Compound	Symmetry	System	Functional	Remark	Result	observed
LaBiO2Se	P21/m	-	DFT (PBEsol)	-	bulk modulus B 80 GPa	-
trigonal Pb5SnS5Te	No. 156	(11-20) biaxial strain, ε = -3%	r²SCAN+rVV10	doubtful: two programs disagree under rVV10	d_min(S–first shell) 2.842 angstrom	-
Ga4BP4Sb	R3m	at 3 GPa	AM05	-	theoretical band gap 0.0 eV	-
orthorhombic CaS2	No. 71	-	r²SCAN+D3(BJ)	-	formation enthalpy -1.6 eV per atom	-
tetragonal SrLa2S2H4	No. 139	-	SOGGA	-	formation enthalpy -1.3 eV per atom	-
orthorhombic SrCuZn2In	No. 44	-	r²SCAN+SOC	-	cell volume per atom 21 Å³ per atom	-
orthorhombic Ca2Sn4SeS5	No. 65	-	DFT (PBEsol)	-	average distance between Se and its 6 nearest neighbours 2.892 angstrom	-
PbLa2SnO6	R3	-	r²SCAN+rVV10	-	cell volume per atom 16 Å³ per atom	-
D019 MoCo3	No. 194	-	DFT-LDA	doubtful	cell volume per atom 11 Å³ per atom	volume = 11.69 Å³/atom (diffraction)
orthorhombic Mo2In3Sb	No. 42	-	PET-OMat-S (machine-learned potential)	-	cell volume per atom 22 Å³ per atom	-
tetragonal CsMg2Cd2P3	No. 99	cell parameters taken from CsMg2Cd2As3	BLYP	-	theoretical minimum direct band gap 0.974 eV	-
tetragonal AuZnAl4	No. 141	-	DFT (PBEsol)	without LO-TO splitting	highest phonon wavenumber at q = 0 (without LO–TO splitting) 339 1/cm	-
orthorhombic K2PdTe2	No. 71	-	r2SCAN meta-GGA	-	unit-cell edge length a 4.018 angstrom; unit-cell edge length b 7.934 angstrom; length of lattice vector c 10.29 angstrom; ρ_calc 4.454 g/cm^3; ⟨d_NN⟩ 3.014 angstrom; average distance between Te and its 2 nearest neighbours 2.666 angstrom	-
tetragonal TiCo4Cu3	No. 139	-	r2SCAN meta-GGA	doubtful	single-crystal elastic constant C13 126.9 GPa; single-crystal elastic constant C33 230.3 GPa; single-crystal elastic constant C44 112.8 GPa; maximum atom-resolved spin moment 1.705 μ_B; Poisson's ratio ν_H in the Hill approximation 0.313; isotropic aggregate V_P 5.670 km s⁻¹	-
chalcopyrite CdGeAs2	-	under an applied pressure of 2 GPa	DFT (PBEsol)	-	cell volume per atom 24 Å³ per atom	-
CdHgZn2S4	Cm	at 4 GPa	r2SCAN meta-GGA	without LO-TO splitting	highest phonon wavenumber at q = 0 (without LO–TO splitting) 342 1/cm	-
orthorhombic SrIn2O4	No. 63	-	HSE06 hybrid DFT	-	theoretical band gap 3.0 eV	SrIn2O4 (orthorhombic, Pnma): band gap = 3.67 eV (powder, diffuse reflectance)
trigonal Cd2OS	No. 156	under an applied pressure of 1.5 GPa	r2SCAN meta-GGA	-	unit-cell edge length a 3.831 angstrom; length of lattice vector c 6.325 angstrom; ρ_calc 5.637 g/cm^3; ⟨d_NN⟩ 2.272 angstrom; d_min(O–first shell) 2.173 angstrom; maximum distance from O to its first-shell neighbors 2.278 angstrom	-
Cd3ZnSeTe3	R3m	-0.75% biaxial strain in the (10-10) plane	Stillinger-Weber (force field)	-	minimum optical phonon frequency ω_min at the Γ point (imaginary modes negative) 39.58 1/cm	-
B2 ScCo	-	-	r2SCAN meta-GGA	-	formation enthalpy -0.3 eV per atom	-
hexagonal V3Pd4	No. 191	-	HSE06 hybrid DFT	-	formation enthalpy -0.2 eV per atom	-
SrBaAgBi	F-43m	-	r2SCAN meta-GGA	-	theoretical band gap 0.2 eV	-
rhombohedral SrSnTe2	No. 166	-	r2SCAN meta-GGA	-	cell volume per atom 36 Å³ per atom	-
trigonal AlB2P3	No. 156	+0.75% [0001] uniaxial strain	DFT (PBEsol)	-	minimum optical phonon frequency ω_min at the Γ point (imaginary modes negative) 111.6 1/cm	-